Simulation summary

HSE06 gives ZnCrF₆ (space group R-3) (remark: without LO-TO splitting) a highest-frequency Γ mode without LO–TO splitting of 670 1/cm.
r2SCAN gives Cu₂GeS₃ (copper germanium sulfide) (space group Imm2) a lowest zone-center optical phonon frequency (negative if imaginary) of 68.54 1/cm.
r2SCAN predicts that SnGePb (space group P3m1) has a volume per atom of 32.9 Å3/atom.
PBEsol gives ordered In₀.₅Al₀.₅P₀.₇₅Sb₀.₂₅ (space group Pmm2) (remark: doubtful) a reciprocal of the direction-averaged inverse hole effective mass of 0.314 m_e.
PBEsol predicts that Ni₂CuSn (space group I-4m2) has a ρ(300 K) of 8.9 uOhm cm.
PBEsol gives V2Se5 (space group C2/c) a magnetic moment of 0.21 μB per atom.
AM05 gives Li₂GeMoN₄ (space group I-4) (-1% biaxial strain in the (001) plane) a calculated E_gap of 1.53 eV.
MACE-MPA-0 (machine-learned potential) predicts that GaVO₄ (gallium vanadate) (space group C2/m) has a volume per atom of 11.9 Å3/atom.
MACE-MPA-0 (machine-learned potential) predicts that NbW₄Mo (space group C2/m) (remark: without LO-TO splitting) has a highest-frequency Γ mode without LO–TO splitting of 260 1/cm.
LDA predicts that Cs₃HF₂ (space group P-3m1) has a bulk modulus of 24 GPa.
MACE-MPA-0 (machine-learned potential) gives Ti₄In₃ (space group P6/mmm) an E_f of 0.08 eV atom⁻¹.
r2SCAN predicts that ordered HgSn₀.₅Ge₀.₅Sb₂ (space group I-4) has an average DOS within approximately ±0.2 eV of the Fermi level of 0.038 states/eV per atom.
SevenNet-0 (machine-learned potential) gives ZnYScAl (space group F-43m) a volume per atom of 21.3 Å3/atom.
PBEsol predicts that AsNO (space group Cc) has a calculated E_gap of 2.31 eV.
rev-vdW-DF2 gives ordered GeS₀.₅Se₁.₅ (space group Pmn2₁) an E_f of -0.18 eV atom⁻¹.
r2SCAN predicts that La₆MoO₁₂ (space group R-3) (at 8 GPa) has a lowest zone-center optical phonon frequency (negative if imaginary) of 89.77 1/cm, an average ε_∞ of 4.673, a direction-averaged n(0) of 2.162 and an extraordinary minus ordinary refractive index of -0.072.
LDA predicts that CaSO₄ (calcium sulfate) (space group I4₁/amd) has a calculated minimum direct band gap of 6.205 eV.
HSE06+D3 gives TiSHI (space group R3m) a lowest zone-center optical phonon frequency (negative if imaginary) of 137.8 1/cm.
HSE06 predicts that Mo₆RhAl (space group Pm-3) has an E_f of -0.10 eV atom⁻¹.
PBEsol predicts that Hf₂InN (space group P6₃/mmc) (+3% biaxial strain in the (11-20) plane) has a volume per atom of 17.1 Å3/atom.
DD-RSH-CAM gives Ag₂CaPbCl₆ (space group R3) a calculated E_gap of 6.09 eV.
PBEsol+DMFT predicts that NaRhS₂ (space group P-3m1) has a largest local d moment surviving at long times in the paramagnet of 0.044 μB and a largest instantaneous d-shell magnetic moment of 1.159 μB.
r2SCAN predicts that CaCo₂Si₂ (space group I4/mmm) has a length of lattice vector a of 3.866 angstrom, a lattice constant c of 9.881 angstrom, a volumetric mass density of 4.816 g/cm³, a mean nearest-neighbor separation of 2.406 angstrom, a minimum first-shell distance around Si of 2.249 angstrom and a largest Si–ligand distance in the first coordination shell of 2.249 angstrom. In experiments on it, a = 3.916, c = 9.918 Å (X-ray diffraction).
r²SCAN+SOC predicts that La₃SbBiAs (space group C2/c) has an average DOS within approximately ±0.4 eV of the Fermi level of 0.161 states/eV per atom.
vdW-DF3-opt1 predicts that ordered Ba₀.₅Sr₀.₅As (space group P-6m2) (on the lattice of BaCaAs2) has an average DOS within approximately ±0.2 eV of the Fermi level of 0.121 states/eV per atom.
r2SCAN predicts that ordered Mg₀.₂₅Hg₀.₇₅S (space group C2/m) has a reciprocal of the direction-averaged inverse hole effective mass of 0.459 m_e.
SevenNet-0 (machine-learned potential) predicts that InAuO2 (space group P63/mmc) has a volume per atom of 15.4 Å3/atom.
HSE06 predicts that HfPdAgGa (space group F-43m) (remark: without LO-TO splitting) has a highest-frequency Γ mode without LO–TO splitting of 147 1/cm.
PET-MAD-S 1.6 (machine-learned potential) gives beta-Sn3N4 (space group P63/m) a bulk modulus of 117 GPa. When Sn3N4 (γ, spinel, Fd-3m) is measured, the bulk modulus is 149 GPa (equation of state).
HSE06 gives Au₂ZnSnS₃Te (space group Cm) (remark: doubtful) a calculated minimum direct band gap of 0.488 eV.
PBEsol predicts that Ti₂TaMo₃ (space group P3m1) has a stiffness matrix element C33 of 266.4 GPa, a stiffness matrix element C44 of 79.47 GPa, a Drude plasma energy ħω_p averaged over directions of 5.130 eV, an unscreened plasma energy in the basal plane of 4.968 eV, a bare c-axis plasma frequency ω_p,c of 5.440 eV and a direction-averaged ρλ of 7.945 10⁻¹⁶ Ω m².
PBEsol gives Mg₂HgBN₃ (space group P6₃/mmc) a lowest zone-center optical phonon frequency (negative if imaginary) of 22.85 1/cm.